Simulation summary

We ran GAM on Hf2Pd3Au4 (space group C2/m) (+1.6% uniaxial deformation along [010]) and found that its cell volume per atom is 18 A^3/atom. When Au2ScInS4 (space group P222_1) is calculated with GGA-PBEsol (remark: doubtful: it relaxed to a cell whose proportions differ from the given one's by over 8%), the cell volume per atom is 23 A^3/atom. When Heusler TaCo2Al is calculated with PBEsol+SOC, the magnetic moment per atom is 0.5 μ_B/atom. As measured, it has a saturation moment per atom of 0.375 μB. We ran HSE06+D3(BJ) on C15H10O2 (space group P-1) (pressurized to 0.5 GPa) (remark: doubtful: the cell isn't fully relaxed) and found that its calculated direct band gap is 2.470 eV.